First-principles data

LuScS2Br2, point defect Se(Br) (next to 2 Lu) in a sheet, substituted fraction x = 1/12; DFT (PBEsol); computed largest energy gap near the Fermi level: 1.662 eV; computed HOMO-LUMO energy gap ΔE_HL: 0.186 eV
Sr2MgPoO6 (space group No. 12), point defect V(Sr)^×, periodic cell with 30 atoms; DFT (PBEsol); computed largest energy gap near the Fermi level: 3.218 eV; computed HOMO-LUMO energy gap ΔE_HL: 0.000 eV
yttrium niobate (space group No. 13); DFT-LDA; computed largest energy gap near the Fermi level: 3.428 eV; computed HOMO-LUMO energy gap ΔE_HL: 3.428 eV [experimental value: YNbO4 (C2/c): optical gap 4.4 eV (at an unstated temperature, from Tauc plots of transmittance, on a single crystal)]
beta-InSe (space group P63/mmc); r2SCAN0; computed largest energy gap near the Fermi level: 2.131 eV; computed HOMO-LUMO energy gap ΔE_HL: 2.131 eV [experimental value: band gap 1.34 eV (single crystal, 17 K, optical absorption edge)]